Simulation summary

compound & space group & system & functional & remark & result & observed \\
\hline
Ta₂PdCoSi₄ & Pm, monoclinic & under 3 GPa pressure & CHGNet 0.3.0 (machine-learned potential) & doubtful: it relaxed to a cell whose proportions differ from the given one's by over 8% & mean atomic volume 14.1 Å^3/atom & - \\
ordered Ga₀.₅Al₀.₅N & P3m1, trigonal & -1% (0001) biaxial strain & HSE06@PBE & - & computed direct band gap 3.904 eV & - \\
Ta2S5 & Pbam & - & PBEsol & - & ΔHf -0.75 eV/atom & - \\
Cu₂ZnSnSe₄ & I4̄2m, tetragonal & +1.5% (100) biaxial strain & PBEsol & - & strain energy per atom 2.089 meV/atom; average in-plane stress (σxx + σyy)/2 (tensile > 0) 1.014 GPa & - \\
TiNbW₂Co₈ & P3m1, trigonal & +2.25% (112̄0) biaxial strain & rSCAN & - & total magnetic moment per atom 1.08 Bohr magnetons per atom & - \\
NbMoCN & P3m1, trigonal & uniaxial [0001] strain of +1.5% & r²SCAN & - & mean atomic volume 10.6 Å^3/atom & - \\
mullite-type Bi₂Al₄O₉ & - & +2% (001) biaxial strain & PBE & - & computed energy gap 2.87 eV & - \\
fcc Co & - & - & MACE-MPA-0 (machine-learned potential) & - & mean atomic volume 10.9 Å^3/atom & volume 11.17 Å³/atom (diffraction) \\
Fe3Co3S8 & R-3m & +1.5% biaxial strain in the (0001) plane & PBE & - & mean density of states in a window of roughly ±0.4 eV centred on EF 0.874 states/eV per atom; spin polarization ratio near the Fermi energy -25.34 %; maximum atom-resolved spin moment 1.550 μ_B; strain energy per atom 3.470 meV/atom; average in-plane stress (σxx + σyy)/2 (tensile > 0) 2.512 GPa & - \\
ordered CdS₀.₁₂₅Te₀.₈₇₅ & Pmmm, orthorhombic & - & PBEsol & - & mean atomic volume 26.2 Å^3/atom & - \\
SnO2 & I4/m & -1.6% uniaxial strain along [001] & PBE & - & electron band mass 0.31 m0 & unstrained SnO2 (P42/mnm): electron mass 0.3 m_e (density-of-states) \\
LiMn2Te4 & Fd-3m & spins alternating (001) planes & PBE & - & density 5.567 g/cc; mean NN distance 2.699 Å & - \\
hexagonal Ge₂Sb₂Te₅ & - & -3% (0001) biaxial strain & rev-vdW-DF2 & - & mean atomic volume 29.1 Å^3/atom & - \\
ordered Ba₀.₅Sr₀.₅ZrO₃ & Amm2, orthorhombic & +1.5% strain along [010], no Poisson relaxation & rigid-ion Morse (force field) & doubtful & strain energy per atom 3.084 meV/atom; σ_uniaxial (tensile > 0) 4.441 GPa & - \\
ordered ZnSn₀.₅Si₀.₅O₃ & R3, rhombohedral & - & PBE & - & electron band mass 0.23 m0 & - \\
Ga5P2As2Sb & Cm & +1% biaxial strain in the (001) plane & PBEsol & - & mean atomic volume 22.9 Å^3/atom & - \\
ordered Zr₀.₅Ti₀.₅Si₀.₅Ge₀.₅ & Pmm2, orthorhombic & - & PBEsol & - & computed energy gap 0.00 eV & - \\
Hf₅Nb₃ & Pm, monoclinic & under 10 GPa pressure & WC & - & mean density of states in a window of roughly ±0.2 eV centred on EF 1.057 states/eV per atom & - \\
FeCoB₂ & P2₁/m, monoclinic & -1% (100) biaxial strain & PBEsol & - & mean atomic volume 7.5 Å^3/atom & - \\
RuPtPd₂Si₄ & Pm, monoclinic & - & PET-OMat-S (machine-learned potential) & - & mean atomic volume 14.8 Å^3/atom & - \\
CuPt-ordered Ga2PAs & R3m & - & LDA & - & Hill shear modulus 50.89 GPa; E_VRH 126.3 GPa; C11 157.6 GPa; C12 47.60 GPa; C13 38.15 GPa & - \\
AlIn₄GaS₆ & - & two-dimensional (2D) nanosheet, fixed AlIn₄GaSe₆ cell & PBEsol & - & computed energy gap 0.94 eV & - \\
TiSSe & - & two-dimensional (2D) nanosheet, +3% in-plane uniaxial strain perpendicular to the shortest lattice vector, other dimensions fixed & PBEsol & - & workfunction 5.49 eV & - \\
ordered Mg₀.₅Hg₀.₅S₀.₇₅Se₀.₂₅ & R3m, rhombohedral & - & MACE-MPA-0 (machine-learned potential) & - & lowest zone-centre optic mode frequency (negative when imaginary) 21.82 cm-1 & - \\